Simulation summary

Crystal; Symmetry; Functional; Bulk modulus [GPa]; experimental value
K2Ge2O3; I213; r2SCAN+rVV10; 38; -
LuIrPt2Si; P4mm; PBEsol; 173; -
MgSn(BO3)2; R-3; r2SCAN; 154; -
Sr2HgGe; Fm-3m, No. 225; r2SCAN; 37; -
BiRhTe; P2_13, No. 198; r2SCAN+rVV10; 108; -
cubic cadmium peroxide; Pa-3, No. 205; PBEsol; 122; -
AgBS2; Ima2; r2SCAN+rVV10; 58; -
wurtzite indium antimonide; P6_3mc, No. 186; r2SCAN+rVV10; 46; InSb (F-43m): bulk modulus = 48.1 GPa (single crystal, 0 K, ultrasonic pulses)
Be2Fe2GeSiO8; R3, No. 146; r2SCAN+U; 149; -
Rb3Li4Mg4H5F10; Amm2; r2SCAN+rVV10; 60; -
barium hafnium sulfide (BaHfS3); R-3, No. 148; r2SCAN; 47; -
trigonal yttrium oxyfluoride; -; r2SCAN+rVV10; 151; -